{"compound": "ordered LaIr₂Si₀.₇₅Ge₁.₂₅", "space_group": "C2, No. 5", "method": "r²SCAN", "density of states within about 0.4 eV of the Fermi energy [states/eV per atom]": 0.497, "ΔH_mix relative to LaIr₂Ge₂ (P4/nmm) and LaIr₂Si₂ (P4/nmm) [meV per atom]": -4.836}
{"compound": "CaY2ZrAs4", "space_group": "P2/m", "system": "La substituting for Ca, 1 in 4", "method": "r2SCAN+D3(BJ)-ATM", "density of states within about 0.4 eV of the Fermi energy [states/eV per atom]": 0.144}
{"compound": "In3Ga3AsSb5", "space_group": "Cm", "system": "neutral In interstitial, 36-atom cell", "method": "HSE12s", "density of states within about 0.4 eV of the Fermi energy [states/eV per atom]": 0.118}
{"compound": "Y₂OsNiSi₄", "space_group": "Pm, No. 6", "method": "r2SCAN+rVV10", "density of states within about 0.4 eV of the Fermi energy [states/eV per atom]": 0.435}
{"compound": "Ti₂TaNbC₃", "space_group": "R3m, No. 160", "method": "r²SCAN", "density of states within about 0.4 eV of the Fermi energy [states/eV per atom]": 0.541}
{"compound": "CaZnSi", "space_group": "P6₃/mmc, No. 194", "system": "neutral Ca vacancy, supercell of 54 atoms", "method": "r²SCAN", "remark": "doubtful", "density of states within about 0.4 eV of the Fermi energy [states/eV per atom]": 0.188}
{"compound": "Mg₆In₂N", "space_group": "P4/mmm, No. 123", "system": "Sn-for-In substitution, sublattice concentration 1/8", "method": "GGA-PBEsol", "density of states within about 0.4 eV of the Fermi energy [states/eV per atom]": 0.326}
{"compound": "GeSi₈C₃", "space_group": "Pmm2, No. 25", "system": "neutral Ge-on-C antisite defect (next to 1 C), supercell of 24 atoms", "method": "revTPSS", "density of states within about 0.4 eV of the Fermi energy [states/eV per atom]": 0.102}
{"compound": "diiron boride", "space_group": "I4/mcm, No. 140", "method": "r²SCAN", "density of states within about 0.4 eV of the Fermi energy [states/eV per atom]": 0.481, "spin polarisation in the vicinity of the Fermi level [%]": -32.91, "maximum local spin moment [μ_B]": 2.375, "expt.": "ordered moment = 1.9 μB (tetragonal CuAl2-type, for Fe)"}
{"compound": "CaY₆Se₈", "space_group": "Fm3̄m, No. 225", "system": "neutral Y vacancy, supercell of 60 atoms", "method": "HSE", "remark": "doubtful", "density of states within about 0.4 eV of the Fermi energy [states/eV per atom]": 0.282}
{"compound": "YRh4NiGa2", "space_group": "P4/mmm", "method": "r²SCAN", "density of states within about 0.4 eV of the Fermi energy [states/eV per atom]": 0.455, "spin polarisation in the vicinity of the Fermi level [%]": -43.07, "maximum local spin moment [μ_B]": 1.008}
{"compound": "SrHfP2", "space_group": "R3m", "system": "Ge substituting for P (6-fold site), 1 in 14", "method": "HSE", "density of states within about 0.4 eV of the Fermi energy [states/eV per atom]": 0.173}
{"compound": "Z-phase NbCrN", "system": "neutral N vacancy, supercell of 24 atoms", "method": "r²SCAN", "density of states within about 0.4 eV of the Fermi energy [states/eV per atom]": 0.437}
{"compound": "CaLa₂Te₃", "space_group": "P3̄m1, No. 164", "system": "neutral La-on-Ca antisite defect, supercell of 24 atoms", "method": "HSE", "density of states within about 0.4 eV of the Fermi energy [states/eV per atom]": 0.442}
{"compound": "L12 titanium trialuminide", "space_group": "Pm3̄m, No. 221", "system": "vanadium-for-Ti substitution, sublattice concentration 1/8", "method": "optPBE-vdW", "density of states within about 0.4 eV of the Fermi energy [states/eV per atom]": 0.605}
{"compound": "LaRhZn₁₁", "space_group": "P1̄, No. 2", "system": "neutral H at an interstitial site, supercell of 26 atoms", "method": "HSE", "density of states within about 0.4 eV of the Fermi energy [states/eV per atom]": 0.270}
{"compound": "Cr5Ge3C", "space_group": "P63/mcm", "system": "B substituting for C, 25% B", "method": "GGA-PBEsol", "density of states within about 0.4 eV of the Fermi energy [states/eV per atom]": 0.960, "spin polarisation in the vicinity of the Fermi level [%]": -0.27, "net magnetic moment of the simulation cell (spin only) [μ_B]": 13.7, "maximum local spin moment [μ_B]": 0.737}
{"compound": "ordered In₀.₇₅Al₀.₂₅As₀.₂₅Sb₀.₇₅", "space_group": "P3m1, No. 156", "system": "S-for-As substitution, sublattice concentration 1/4", "method": "BEEF-vdW", "density of states within about 0.4 eV of the Fermi energy [states/eV per atom]": 0.126}
{"compound": "YAgAl", "space_group": "P31m, No. 157", "system": "Ni-for-Ag substitution (next to 6 Al and 3 Y), sublattice concentration 1/9", "method": "DFT-LDA", "density of states within about 0.4 eV of the Fermi energy [states/eV per atom]": 0.624}
{"compound": "Ag4Cu8O15F", "space_group": "P1", "method": "PBEsol+D3(BJ)", "density of states within about 0.4 eV of the Fermi energy [states/eV per atom]": 0.469}
{"compound": "Y₂CuNi₃Ge₄", "space_group": "P4̄m2, No. 115", "method": "TASK", "density of states within about 0.4 eV of the Fermi energy [states/eV per atom]": 0.388}
{"compound": "YHfCo4", "space_group": "F-43m", "system": "Lu substituting for Y, 1 in 4", "method": "r²SCAN", "density of states within about 0.4 eV of the Fermi energy [states/eV per atom]": 0.782, "spin polarisation in the vicinity of the Fermi level [%]": -36.49, "maximum local spin moment [μ_B]": 1.324}
{"compound": "Mo2RhPt", "space_group": "P4/mmm", "system": "neutral B interstitial, 32-atom cell", "method": "rev-vdW-DF2", "density of states within about 0.4 eV of the Fermi energy [states/eV per atom]": 0.756}
{"compound": "VMnAl2", "space_group": "P4/mmm", "method": "GGA-PBEsol", "density of states within about 0.4 eV of the Fermi energy [states/eV per atom]": 0.714, "spin polarisation in the vicinity of the Fermi level [%]": -5.54, "maximum local spin moment [μ_B]": 2.347}
{"compound": "ordered BaIn₂.₅Ga₁.₅", "space_group": "C222, No. 21", "system": "Zn-for-In substitution (site 2 of 4), sublattice concentration 1/15", "method": "r²SCAN", "density of states within about 0.4 eV of the Fermi energy [states/eV per atom]": 0.272}
{"compound": "Y₃Ag₃Ga₈", "space_group": "C2/m, No. 12", "system": "Sc-for-Y substitution (17-fold site), sublattice concentration 1/6", "method": "HSE", "density of states within about 0.4 eV of the Fermi energy [states/eV per atom]": 0.234}
{"compound": "Zr₄GaPN₂", "space_group": "P6̄m2, No. 187", "system": "O-for-N substitution, sublattice concentration 1/8", "method": "r²SCAN", "density of states within about 0.4 eV of the Fermi energy [states/eV per atom]": 0.322}
{"compound": "Hf₂MoRu", "space_group": "P4/mmm, No. 123", "method": "r²SCAN", "density of states within about 0.4 eV of the Fermi energy [states/eV per atom]": 0.849}
{"compound": "TiTaNb", "space_group": "P3m1", "system": "neutral Ta-on-Nb antisite, 27-atom cell", "method": "HISS", "density of states within about 0.4 eV of the Fermi energy [states/eV per atom]": 1.011}
{"compound": "RhAgTe₄", "space_group": "P2/m, No. 10", "system": "Sb-for-Ag substitution, sublattice concentration 1/4", "method": "r²SCAN", "density of states within about 0.4 eV of the Fermi energy [states/eV per atom]": 0.378}
{"compound": "C14 TaCo₂", "method": "r²SCAN", "density of states within about 0.4 eV of the Fermi energy [states/eV per atom]": 1.237, "spin polarisation in the vicinity of the Fermi level [%]": -15.69, "maximum local spin moment [μ_B]": 1.688}
{"compound": "AgAu₁₁Zn₆Ga₁₂", "space_group": "P31m, No. 157", "method": "WC", "density of states within about 0.4 eV of the Fermi energy [states/eV per atom]": 0.355}